DFT results

Y₂SiTe (R3̄m) by DFT (r2SCAN) -> enthalpy of formation -1.30 eV per atom
(101̄1)-oriented Sc₉Mg₃O₂ surface (P3̄m1) by DFT (r2SCAN) (remark: on the Sc3O side of (10−11), nearest to Sc) -> dissociation barrier of adsorbed H₂ (r2SCAN) 0.17 eV, dissociative chemisorption energy of H₂ with fragments on neighbouring sites at the r²SCAN level -1.73 eV, energy of the H₂ dissociation transition state with the r2SCAN functional -0.15 eV
B2 YZn (Pm3̄m), without spin polarization by DFT (r2SCAN) -> volume 22.7 Å³/atom [observed: YZn (Pm-3m): volume 22.90 Å³/atom (diffraction)]
(110)-oriented YNi₂ surface (Fd3̄m), without spin polarization by DFT (r2SCAN) -> γ_surf 1.68 J m⁻²
cubic BaZrO₃ (Pm3̄m) by hybrid DFT (HSE06) -> calculated band gap Eg 4.71 eV [observed: band gap 5.0 eV (perovskite, powder, optical spectroscopy)]
(010)-oriented Hf₂ZnN surface (Cmcm) by RPBE -> RPBE adsorption energy of O -1.63 eV
Na₂Sn₂Se₃ (P2₁/c) by DFT (r2SCAN) -> enthalpy of formation -0.78 eV per atom
Ca₃Rh₄Ge₄ (I4̄3m) by DFT (r2SCAN) -> volume 19.6 Å³/atom
B₄C (Cm), substitutional Cr on the B site (Cr_B) by r2SCAN, against HSE06's band edges -> donor level below the CBM 2.44 eV, acceptor energy level EA measured from the top of the valence band 2.72 eV, distance of the deepest charge transition level from the closer band edge 1.36 eV
Ba12Pd5Cu (C2/m) by r2SCAN+rVV10 -> bulk modulus B 13 GPa
HfTi₂N₄ (Cmcm), dilute limit of Y doping by DFT (r2SCAN) -> solution enthalpy ΔH_sol of yttrium -2.89 eV, E_sol(Y) at the solubility limit 1.34 eV, misfit volume of Y 5.0 Å³
MgHfN2 (I41/amd) by DFT (r2SCAN) -> magnetization M 0.00 μ_B/atom
Pb₂O(SO₄) (C2/m) by DFT (r2SCAN) -> calculated band gap Eg 3.61 eV
TiV2Si6 (C222) by DFT (r2SCAN) -> bulk modulus B 175 GPa
MgCdZn₂O₄ (I4̄2m) by r2SCAN+rVV10 -> bulk modulus B 134 GPa
ordered Mg₀.₈Cd₀.₂Se (P3m1) by DFT (r2SCAN) -> magnetization M 0.00 μ_B/atom
(100)-oriented Zn₂CoTeO₆ surface (C2/c) by r2SCAN+U -> adsorption energy of atomic hydrogen on a surface anion 0.23 eV
SrGe4O9 (P321), (11-21) surface by DFT (r2SCAN) -> γ_surf 0.86 J m⁻²
Zr₆As₂O (C2/m), B at an interstitial site (Bᵢ) by DFT (r2SCAN) -> binding energy for single-B insertion 1.37 eV, partial atomic volume of a single added B atom 8.0 Å³, ΔM_tot of the cell on adding one B atom 0.00 μB
(120)-oriented Ba₄Mg(CN₂)₄F₂ surface (I4̄) by DFT (r2SCAN) -> γ_surf 0.45 J m⁻²
(101)-oriented LaGaTe₂ surface (P2₁/m) by r2SCAN+rVV10 -> γ_surf 0.60 J m⁻²
(101̄0)-oriented hexagonal perovskite Ba₃MgSb₂O₉ surface by r2SCAN+rVV10 -> γ_surf 1.27 J m⁻²
1T-CrTe2 (P-3m1) by vdW-DF-cx (remark: the magnetic order is undecided) -> magnetization M 0.81 μ_B/atom [observed: saturation moment per atom 0.5667 μB]
Ti₂Pt₃ (Cmcm) by DFT (r2SCAN) -> modulus of elasticity in shear 58 GPa, Young modulus 159 GPa